Crystal  Space group  Case  Functional  Remark  Result  experiment
tetragonal Fe₃Co₄Si  P4/mmm  -  PBEsol+DMFT  -  largest lasting moment of a d shell in the paramagnet 2.456 μB; largest instantaneous moment of a d shell 2.703 μB  -
cubic Rb₂AuRhF₆  Fm-3m  -  r2SCAN  -  mean electron mass 0.69 m_e  -
HgO  P63mc  -  r2SCAN  doubtful: two programs disagree under PBEsol  volume 17.6 Å³/atom  HgO (Imm2): volume 16.13 Å³/atom (diffraction)
rhombohedral LaLuAsBi  R3m  (0001) in-plane biaxial strain of +3%  LDA  -  density of states within about 0.2 eV of the Fermi level 0.158 states/eV per atom; mean Fermi velocity 5.096 10⁵ m/s  -
rhombohedral ordered Sn₀.₅Ge₀.₅In₂Se₄  R3m  -  MACE-MPA-0 (machine-learned potential)  -  volume 29.0 Å³/atom  -
trigonal BaFeS₂O₈  P-3m1  ε_[0001] = +1.5%, uniaxial  PBEsol  -  volume 14.3 Å³/atom  -
trigonal HfZrVSe₆  P3m1  -  PET-OMat-S (machine-learned potential)  -  lowest optical phonon at the zone centre (negative if imaginary) 35.89 cm⁻¹  -
trigonal Mo₂Ru₃  P3m1  at a pressure of 12 GPa  r2SCAN  -  lattice constant a 2.711 Å; lattice constant c 21.83 Å; density 11.84 g/cm³; mean distance to the nearest neighbour 2.654 Å; shortest distance from Ru to its first shell of neighbours 2.622 Å; longest distance from Ru to its first shell of neighbours 2.711 Å  -